| crystal | space group | system | measured | functional | remark | result |
|---|---|---|---|---|---|---|
| antifluorite lithium telluride | No. 225 | -1.5% equibiaxial strain in (001), other strain components zero | - | r2SCAN | without LO-TO splitting | highest phonon wavenumber at q = 0 (without LO–TO splitting) 316 cm⁻¹ |
| Al2 Ga3 P2 Sb3 | No. 160 | - | - | B3LYP | - | computed energy band gap 1.0 eV |
| diyttrium carbide | No. 164 | - | Y2C (R-3m): volume 22.71 Å³/atom (diffraction) | PET-OMAD-S (machine-learned potential) | - | V/N 23 Å³ per atom |
| Pd2 Pt1 V1 | No. 123 | - | - | HSE06 | - | ΔE$_{f}$ -0.5 eV atom⁻¹ |
| Hf1 N2 Ti3 | No. 74 | - | - | LDA | - | ΔE$_{f}$ -1.8 eV atom⁻¹ |
| alpha-silver gallium oxide | - | -1% uniaxial strain parallel to [0001] | - | r2SCAN | - | strain energy per atom 1.620 meV atom⁻¹; axial stress under uniaxial loading (tensile positive) -4.196 GPa |
| Sc2ZnGeN4 | I-4 | +0.8% biaxial strain in the (110) plane | - | PBEsol | - | static relative permittivity 12 |
| Au1 Cu2 Sn1 | No. 119 | - | - | PBEsol | doubtful | mean Fermi speed 8.943 10⁵ m/s |
| B3 In1 Sb4 | No. 115 | - | - | LDA | - | density of states within about 0.2 eV of the Fermi energy 0.133 states/eV per atom |
| Mg2 Nb1 Pd3 | No. 123 | - | - | r2SCAN | doubtful | dimensionless electron–phonon coupling λ$_{el}$-ph 0.402 |
| Mo1 Se4 Ta2 Te2 | No. 156 | -2.4% uniaxial strain parallel to [11$\bar{2}$0] | - | rVV10 | - | density of states within about 0.2 eV of the Fermi energy 0.679 states/eV per atom; strain energy per atom 5.227 meV atom⁻¹; axial stress under uniaxial loading (tensile positive) -2.903 GPa |
| Ge1 Ti1 | No. 63 | - | - | r2SCAN | - | V/N 16 Å³ per atom |
| F6 Na1 Ru1 | No. 148 | (0001) in-plane biaxial strain of -1% | - | MS1 | - | magnetic moment 0.4 Bohr magnetons per atom |
| In4Al2N3Sb3 | P3m1 | - | - | PBEsol | - | ΔE$_{f}$ 0.2 eV atom⁻¹ |
| Ca4 Li1 N6 P3 | No. 229 | keeping the LiCa$_{4}$B$_{3}$N$_{6}$ lattice | - | PBEsol | without LO-TO splitting | highest phonon wavenumber at q = 0 (without LO–TO splitting) 1227 cm⁻¹ |
| Ba3 In2 O6 | No. 139 | sheared by +4.5% between the [110] and [001] axes | - | HSE06 | without LO-TO splitting | highest phonon wavenumber at q = 0 (without LO–TO splitting) 577 cm⁻¹ |
| YCu2GeSi | I4mm | - | - | LDA | - | density of states within about 0.2 eV of the Fermi energy 0.233 states/eV per atom |
| K6 O2 S1 | No. 162 | 6 GPa | - | PBEsol0 | - | computed E$_{g}$^dir 3.679 eV |
| Ag3 Ru1 | No. 187 | - | - | WC | - | density of states within about 0.2 eV of the Fermi energy 0.764 states/eV per atom; spin polarization around the Fermi energy 3.52 % |
| Ta3VO10 | P1 | - | - | PBEsol | - | orientationally averaged electronic relative permittivity ε$_{r}$,∞ 6.463; zero-frequency electronic refractive index (directional average) 2.542 |
| Ag1 Al4 Ca1 Ge2 | No. 166 | - | - | r2SCAN | - | density of states within about 0.2 eV of the Fermi energy 0.162 states/eV per atom |
| Al1 K1 Te2 | No. 140 | - | - | HISS | - | computed energy band gap 2.8 eV |
| TiSnS2Te2 | C2 | - | - | PET-OMat-S (machine-learned potential) | - | bulk modulus B$_{0}$ 5 GPa |
| B1 F4 H3 O1 | No. 2 | 6 GPa | - | HSE06+D3(BJ) | - | computed E$_{g}$^dir 10.99 eV |
| Cd2Mn2SeTe3 | P3m1 | - | - | r2SCAN+rVV10 | not the ground state | conduction-band effective mass 0.11 m_0 |
| Au2 Br4 Cs5 Rb1 | No. 5 | - | - | PBEsol | doubtful | hole effective mass (harmonic mean over directions) 1.275 m_0 |
| Fe1 Ta5 | No. 123 | (100) in-plane biaxial strain of +2.4% | - | HSEsol | - | computed energy band gap 0.0 eV |
| As4 Ga3 In3 Sb2 | No. 156 | - | - | r2SCAN | - | a-axis lattice constant 4.273 angstrom; lattice parameter c 21.03 angstrom; volumetric mass density 5.476 g/cm3; nearest-neighbor distance averaged over all atoms 2.572 angstrom |
| Hf1 Ti3 | No. 38 | keeping the Ti$_{3}$Nb lattice | - | HSE06 | - | density of states within about 0.2 eV of the Fermi energy 0.724 states/eV per atom; mean Fermi speed 3.625 10⁵ m/s |
| Ba1 Cu1 Ge2 Si1 | No. 107 | - | - | PBEsol | - | phonon contribution to the basal-plane electrical resistivity at room temperature 8.546 μΩ cm; ρ$_{c}$ (phonon-limited, 300 K) 53.19 μΩ cm; dimensionless electron–phonon coupling λ$_{el}$-ph 0.258; electronic mean free path ℓ at room temperature 17.05 nm |
| Nb1 W2 | No. 227 | - | - | PBEsol+SOC | - | density of states within about 0.2 eV of the Fermi energy 1.028 states/eV per atom |
| Cd1 Se1 Te2 Zn2 | No. 3 | +2.4% uniaxial strain parallel to [010] | - | LDA | doubtful: the gap is so narrow that the bands may be crossed or inverted | computed E$_{g}$^dir 0.358 eV |